Simulation summary

We ran PBEsol on L12 Fe3Ga and found that its net magnetic moment μ is 1.72 μ_B/atom. We ran PW91 on fcc Ni (AFM, alternating (111) planes) and found that its net magnetic moment μ is 0.00 μ_B/atom. Experiment gives Ni (Fm-3m) a saturation moment per atom of 0.6 μB (bulk value). When hexagonal Ba3Ir2CoO9 (space group P6_3/mmc, No. 194) is calculated with r²SCAN, the net magnetic moment μ is 0.00 μ_B/atom. When rhombohedral BiRuFe2O6 (space group R3, No. 146) (under biaxial strain of +3% in the (0001) plane, other dimensions fixed) is calculated with PBE, the net magnetic moment μ is 0.09 μ_B/atom. When tetragonal Ni6AlGe (space group P4/mmm, No. 123) (+2.4% shear deformation between [001] and [110]) is calculated with PBE, the net magnetic moment μ is 0.11 μ_B/atom. When FeCoNi (space group P3m1) (+0.5% biaxial strain in the (0001) plane) is calculated with LDA, the net magnetic moment μ is 1.57 μ_B/atom. Experimentally, unstrained Fe0.333Co0.333Ni0.333 (alloy, Fm-3m) has a saturation moment per atom of 1.702 μB (5 K, SQUID magnetometry). We ran r²SCAN on β-CoAl (remark: doubtful) and found that its net magnetic moment μ is 0.05 μ_B/atom. We ran LDA on rock-salt CrN (space group Fm-3m, No. 225) (remark: not the ground state) and found that its net magnetic moment μ is 0.72 μ_B/atom. When orthorhombic Ca2LuNi3O7 (space group Pmmm, No. 47) is calculated with r²SCAN, the net magnetic moment μ is 0.31 μ_B/atom. We ran r²SCAN on orthorhombic CaNi2O4 (space group Cmcm, No. 63) and found that its net magnetic moment μ is 0.29 μ_B/atom. We ran HSE06 on tetragonal VMoN2 (space group P4/mmm, No. 123) (fixed HfMoN2 cell) (remark: doubtful) and found that its net magnetic moment μ is 0.05 μ_B/atom. We ran PBEsol+U on karelianite (V2O3) (+1.5% (0001) biaxial strain) and found that its net magnetic moment μ is 0.80 μ_B/atom.